First-principles data

compound; symmetry; case; method; remark; result; experiment
rock-salt LiCl; -; (001)-plane biaxial strain: +1%; PET-MAD-S 1.6 (machine-learned potential); -; lowest optical phonon at the zone centre (negative if imaginary) 166.3 cm⁻¹; -
MgBrI; No. 156; uniaxially strained by +1.6% along [11-20]; HSE06@PBE; -; calculated smallest direct gap 4.144 eV; -
W2MoN3; No. 187; under uniaxial strain of -3% in the [1-100] direction, other dimensions fixed; MACE-MPA-0 (machine-learned potential); -; "energy relative to the unstrained cell 23.03 meV/atom; uniaxial stress, positive in tension -26.50 GPa"; -
ordered W0.5Mo0.5O3; No. 123; -; DFT-PBE; doubtful; density of states within about 0.2 eV of the Fermi level 0.080 states/eV per atom; -
Sn3S2Te3Se; -; freestanding sheet; DFT-HSE06; -; calculated band gap 0.74 eV; -
In4P2AsN; No. 160; -; GFN1-xTB (tight binding); -; bulk modulus 61 GPa; -
epsilon-NbN; P63/mmc; started as P63/mmc (form 1); DFT-PBEsol; -; volume 10.6 Å³/atom; NbN (Fm-3m): volume 10.52 Å³/atom (diffraction)
InBN2; P-6m2; -; rev-vdW-DF2; -; "density 4.406 g/cm³; mean distance to the nearest neighbour 1.879 Å; lattice constant a 3.254 Å; lattice constant c 6.315 Å; mean distance from the In site to its 3 nearest neighbours 1.879 Å"; -